| crystal | symmetry | theory | remark | result | experiment |
|---|---|---|---|---|---|
| BaTaAg | P-3m1 | DFT (r2SCAN) | the magnetic order is undecided | highest magnetic moment on any atom 0.28 μ_B; saturation magnetization 0.01 T; magnitude of the spin polarisation of the Fermi-level density of states 1 %; magnetic energy difference ΔE = E_other − EFM (lowest-energy other order) 1 meV per magnetic atom | - |
| CuFeS2 | I-42d | DFT (r2SCAN) | - | highest magnetic moment on any atom 3.36 μ_B; saturation magnetization 0.00 T; magnetic energy difference ΔE = E_other − EFM (lowest-energy other order) -392 meV per magnetic atom | ordered moment = 3.57 μB (chalcopyrite, tetragonal, for Fe, 4.2 K, powder neutron diffraction) |
| Ti3Cr3GeSiSb | P-6 | DFT (r2SCAN) | - | highest magnetic moment on any atom 2.48 μ_B; saturation magnetization 0.45 T; magnitude of the spin polarisation of the Fermi-level density of states 13 %; magnetic energy difference ΔE = E_other − EFM (lowest-energy other order) 116.8 meV per magnetic atom | - |
| CuCoInO4 | P-1 | r2SCAN+U | - | highest magnetic moment on any atom 0.64 μ_B; saturation magnetization 0.00 T; magnetic energy difference ΔE = E_other − EFM (lowest-energy other order) -22 meV per magnetic atom | - |
| MnAs2O6 | P-31m | DFT (r2SCAN) | - | highest magnetic moment on any atom 4.30 μ_B; saturation magnetization 0.00 T; magnetic energy difference ΔE = E_other − EFM (lowest-energy other order) -8 meV per magnetic atom | - |
| Al2WO5 | P-1 | DFT (r2SCAN) | - | highest magnetic moment on any atom 0.14 μ_B; saturation magnetization 0.00 T; magnetic energy difference ΔE = E_other − EFM (lowest-energy other order) 8 meV per magnetic atom | - |
| Y2MnBBi | Cm | r2SCAN+rVV10 | the magnetic order is undecided | highest magnetic moment on any atom 3.69 μ_B; saturation magnetization 0.12 T; magnitude of the spin polarisation of the Fermi-level density of states 5 %; magnetic energy difference ΔE = E_other − EFM (lowest-energy other order) -27 meV per magnetic atom | - |
| Ca3YFe4Sn12 | Pm-3n | DFT (r2SCAN) | - | highest magnetic moment on any atom 2.32 μ_B; saturation magnetization 0.00 T; magnitude of the spin polarisation of the Fermi-level density of states 0.00 %; magnetic energy difference ΔE = E_other − EFM (lowest-energy other order) -29 meV per magnetic atom | - |